TPSS gives AgMo₃ (Pm3̄m) a density of states N(E) averaged over approximately EF ± 0.2 eV of 0.603 states/eV per atom and a mean magnitude of the group velocity on the Fermi surface of 6.343 10⁵ m/s.
r2SCAN+SOC predicts that Ga₂Re (P6₃/mmc) has a density of states N(E) averaged over approximately EF ± 0.2 eV of 0.361 states/eV per atom.
WC predicts that fcc silver (+0.75% (001) biaxial strain) (remark: doubtful) has a density of states N(E) averaged over approximately EF ± 0.2 eV of 0.265 states/eV per atom.
PBE+D3(BJ) predicts that NaZnSb (P4/nmm) (at 2 GPa) has a density of states N(E) averaged over approximately EF ± 0.2 eV of 0.069 states/eV per atom.
GGA-PBEsol gives dibarium nitride (R3̄m) (shear strain of +6.75% between the [112̄0] and [0001] directions) a density of states N(E) averaged over approximately EF ± 0.2 eV of 0.671 states/eV per atom, a mean magnitude of the group velocity on the Fermi surface of 2.757 10⁵ m/s, a Drude plasma energy ħω_p averaged over directions of 2.234 eV, a ρ × λ (directional average) of 28.41 10⁻¹⁶ Ω m², an energy relative to the unstrained structure of 0.258 meV atom⁻¹ and a shear stress of 0.038 GPa.
PBE+D3(BJ) gives CaGe₂Si₂ (P3̄m1) (with the lattice vectors of CaAl₂Ge₂) a density of states N(E) averaged over approximately EF ± 0.2 eV of 0.307 states/eV per atom.
revPBE predicts that Ga₂Y (P6/mmm) has a density of states N(E) averaged over approximately EF ± 0.2 eV of 0.395 states/eV per atom and a mean magnitude of the group velocity on the Fermi surface of 6.541 10⁵ m/s.
WC gives face-centered cubic iridium (shear strain of +3.6% between the [001] and [110] directions) a density of states N(E) averaged over approximately EF ± 0.2 eV of 0.902 states/eV per atom, a mean magnitude of the group velocity on the Fermi surface of 7.909 10⁵ m/s, a Drude plasma energy ħω_p averaged over directions of 10.77 eV and a ρ × λ (directional average) of 3.652 10⁻¹⁶ Ω m². Measurements on Ir (Fm-3m) find a product of resistivity and mean free path of 3.8 10⁻¹⁶ Ω m² (film, 295 K, by Fuchs' model, Fuchs-Sondheimer fit of resistivity against thickness).
GGA-PBEsol predicts that NiAs-type scandium monotelluride (P6₃/mmc) (-1.2% strain applied along the [0001] axis) has a density of states N(E) averaged over approximately EF ± 0.2 eV of 0.745 states/eV per atom, a mean magnitude of the group velocity on the Fermi surface of 3.502 10⁵ m/s, a Drude plasma energy ħω_p averaged over directions of 3.194 eV, an in-plane Drude plasma frequency of 2.849 eV, an intraband plasma energy for polarisation parallel to the c axis of 3.791 eV and a ρ × λ (directional average) of 17.96 10⁻¹⁶ Ω m².
LDA gives PtRu3 (P-6m2) a density of states N(E) averaged over approximately EF ± 0.2 eV of 0.806 states/eV per atom and a mean magnitude of the group velocity on the Fermi surface of 5.121 10⁵ m/s.
GGA-PBEsol gives cubic magnesium stannide (remark: doubtful) a density of states N(E) averaged over approximately EF ± 0.2 eV of 0.081 states/eV per atom.
GGA-PBE predicts that AlNTi₂ MAX phase (under an applied pressure of 10 GPa) has a density of states N(E) averaged over approximately EF ± 0.2 eV of 0.449 states/eV per atom.
GGA-PBEsol gives AgLi (Pm3̄m) (with the lattice vectors of MgAg) a density of states N(E) averaged over approximately EF ± 0.2 eV of 0.296 states/eV per atom, a Drude plasma energy ħω_p averaged over directions of 6.913 eV and a ρ × λ (directional average) of 11.20 10⁻¹⁶ Ω m².
r²SCAN gives ZrRuPtSi2 (I-4m2) a density of states N(E) averaged over approximately EF ± 0.2 eV of 0.350 states/eV per atom.
r²SCAN predicts that N₂NbTa (P6̄m2) (with the lattice vectors of TaNbC₂) (remark: doubtful) has a density of states N(E) averaged over approximately EF ± 0.2 eV of 0.054 states/eV per atom.
AM05 gives Cu₂GeLi (Fm3̄m) a density of states N(E) averaged over approximately EF ± 0.2 eV of 0.228 states/eV per atom and a mean magnitude of the group velocity on the Fermi surface of 10.86 10⁵ m/s.